DFT results

tetragonal WO3 (space group P4/ncc) | GGA-PBE | computed bandgap energy: 0.64 eV [experiment: WO3 (phase not stated): band gap 2.7 eV (indirect, approximate)]
MgCdZn6O8 (space group Cm), +1% biaxial strain parallel to (001) | DFT-LDA | computed bandgap energy: 0.86 eV
Ti3MoAl8 (space group Imm2) | r²SCAN | computed bandgap energy: 0.00 eV
galena (PbS), under an applied pressure of 1.5 GPa | GW (G₀W₀@PBE) | computed bandgap energy: 0.59 eV [experiment: PbS (galena, Fm-3m) at ambient pressure: band gap 0.4 eV]
hexagonal BaTiS3 (space group P63/mmc) | WC | computed bandgap energy: 0.00 eV [experiment: band gap 0.27 eV (lowest infrared absorption edge)]
spinel CdCr2S4 (space group Fd-3m), +1% biaxial strain in the (001) plane, other dimensions held | GGA-PBEsol | computed bandgap energy: 0.47 eV [experiment: unstrained CdCr2S4 (Fd-3m): optical gap 1.57 eV (optical absorption edge at room temperature)]
ScTaO4 (space group Cmmm), fixed AlTaO4 cell | DFT-LDA | computed bandgap energy: 2.65 eV
In2AlP3 (space group I-4m2), fixed In2AlAs3 cell | PBE0@PBE | computed bandgap energy: 1.93 eV
PtNiGe3 (space group P3m1) | GGA-PBEsol | computed bandgap energy: 0.00 eV
PdNi (space group R-3m), started as R-3m | DFT-LDA | computed bandgap energy: 0.00 eV
IrP2 (space group P21/c), fixed IrAs2 cell | DFT-LDA | computed bandgap energy: 0.88 eV [experiment: unstrained IrP2 (arsenopyrite, P21/c): optical gap 1.0 eV (powder, 295 K, approximate, diffuse reflectance)]
SnSiGe2O8 (space group P-1), +0.5% biaxial strain parallel to (001) | r²SCAN | computed bandgap energy: 2.56 eV
CuAu-ordered Ga2PAs (space group P-4m2), +1.6% biaxial strain in the (001) plane | PBE+D3 | computed bandgap energy: 0.66 eV [experiment: unstrained Ga2PAs (alloy, F-43m): band gap 2.0 eV (300 K)]
Ba2SrWO6 (space group R-3) | r²SCAN | computed bandgap energy: 3.32 eV
Sr2ScNbO6 (space group Amm2) | HSEsol (remark: doubtful: the step to a band edge, which was taken from another method's bands, may not hold here) | computed bandgap energy: 2.78 eV
RuSi2 (space group Fm-3m), fixed NiSi2 cell | GGA-PBE | computed bandgap energy: 0.00 eV